* orthorhombic SnPdFe$_{2}$ (space group Cmcm, #63): r²SCAN atomic volume 15.1 Å3/atom
* orthorhombic Cd$_{5}$CuPd$_{6}$ (space group Immm, #71): r²SCAN ρ 10.74 g/cc, decomposition energy (negative if stable) 9 meV atom⁻¹, cohesion energy 3.22 eV/atom, electronic DOS g(E$_{F}$) 0.23 per eV per atom
* orthorhombic Ga$_{2}$Th$_{3}$S$_{2}$ (space group Immm, #71): the RPA on the bulk modulus (on r²SCAN's orbitals) B$_{RPA}$ 95 GPa
* trigonal AlRu$_{3}$Cr$_{2}$ (01-14) surface (space group P-3m1, #164): PBEsol E$_{surf}$ 2.87 J/m2
* NbAl2C3 (space group R-3m): r²SCAN+rVV10 magnetic moment 0.00 μB per atom
* VPd4Cu3 (space group Im-3m), double counting: fixed, bands: r2scan, kelvin: 600: r²SCAN+DMFT at 600 K with a fixed double counting, paramagnetic DMFT spectral gap in the paramagnetic state 0.0 eV, largest PM-state long-lived site magnetic moment along one axis calculated with DMFT 2.14 μ_B, largest DMFT instantaneous on-site magnetic moment (z component) 2.55 μ_B
* Mn2Co4SiAs (space group P4/mmm): r²SCAN ΔH$_{f}$ -0.35 eV/atom
* triclinic WCuNO$_{6}$ (space group P-1, #2): r²SCAN+rVV10 ΔH$_{f}$ -1.27 eV/atom
* triclinic NbLuO$_{3}$ (space group P1, #1): r²SCAN atomic volume 12.4 Å3/atom
* LiCuMg3Ni3O8 (space group R-3m): r²SCAN+U magnetic moment 0.50 μB per atom
* rhombohedral MnCa$_{2}$BaPHF$_{4}$ (01-15) surface (space group R3m, #160): r²SCAN (remark: may be polar) E$_{surf}$ 0.59 J/m2
* orthorhombic CoWB (space group Pnma, #62): r²SCAN atomic volume 10.1 Å3/atom; vs observed: volume = 10.20 Å³/atom (diffraction)